compound  space group  system  measured  theory  remark  result
RbIrSe2  R3m  -  -  DFT-PBEsol  -  formation energy -0.61 eV/atom
Nb10CoRh  C2/m  ε_biax = -3% in the (100) plane  -  DFT-r2SCAN  -  density of states within about 0.4 eV of the Fermi level 0.848 states/eV per atom; energy relative to the unstrained cell 25.23 meV/atom; mean in-plane stress, positive in tension -7.721 GPa
Ca2CrMoO8  I-4m2  -  -  DFT-r2SCAN  -  shear modulus (Hill average) 30.47 GPa; Young's modulus (Hill average) 81.20 GPa; highest zone-centre vibration of the computed cell 945.5 cm⁻¹; energy of mixing from CaCrO4 and CaMoO4 in the I41/amd structure -0.407 meV/atom; Poisson's ratio (Hill average) 0.333; longitudinal speed of sound in a polycrystal 5.955 km/s
GaAlN2  R-3m  [11-20] axis strained uniaxially by +0.8%  -  PET-OMat-S (machine-learned potential)  -  volume 9.1 Å³/atom
Li4AgAu3Se4  C2/m  -  -  DFT-HSE06  doubtful: it relaxed to a cell whose proportions differ from the given one's by over 8%  computed smallest direct gap 2.440 eV; hole mass (harmonic mean over directions) 0.508 m_e; shear modulus (Hill average) 8.96 GPa; Young's modulus (Hill average) 24.56 GPa; Poisson's ratio (Hill average) 0.371; longitudinal speed of sound in a polycrystal 2.593 km/s
BiSb3In4O12  Pm  -  -  DFT-PBEsol  -  formation energy -1.40 eV/atom
ZrTiFeAl3  R3m  -  -  AM05  -  volume 15.5 Å³/atom
Cr2AlGaS6  Cm  -  -  DFT (LDA)  -  largest spin moment on one atom 3.123 μB
H4PbNCl3  R3  pressure: 8 GPa  -  DFT-r2SCAN  -  static dielectric constant 9.7
aluminium nitride (AlN)  Fm-3m  ε_biax = -3% in the (110) plane  unstrained AlN (P63mc): volume = 10.43 Å³/atom (diffraction)  MEAM (force field)  -  volume 8.1 Å³/atom
PbSi2Ge  Cm  -  -  DFT-PBEsol  -  transverse speed of sound in a polycrystal 2.340 km/s; elastic Debye temperature 265.5 K
Sc3Si  P63/mmc  -  -  DFT-PBEsol  -  density of states within about 0.2 eV of the Fermi level 1.494 states/eV per atom
SrRhSi6  P4/mmm  -  -  DFT-HSE06  doubtful: it includes the strain energy of another functional's geometry  formation energy -0.31 eV/atom
BaSrPdO2Se  I4/mmm  -  -  DFT-HSE06  -  density of states within about 0.4 eV of the Fermi level 0.185 states/eV per atom; shear modulus (Hill average) 36.58 GPa; Young's modulus (Hill average) 94.11 GPa; elastic constant C11 169.5 GPa; elastic constant C12 78.34 GPa; elastic constant C13 25.36 GPa
PbZn3Se3Te  Pmm2  -  -  DFT-HSE06  -  computed band gap 1.50 eV
Ag4SeS3  Pm  -  -  DFT-PBEsol  doubtful: the cell and its end members may not have kept one structure  energy of mixing from AgSe and AgS in the C2/m structure 3.624 meV/atom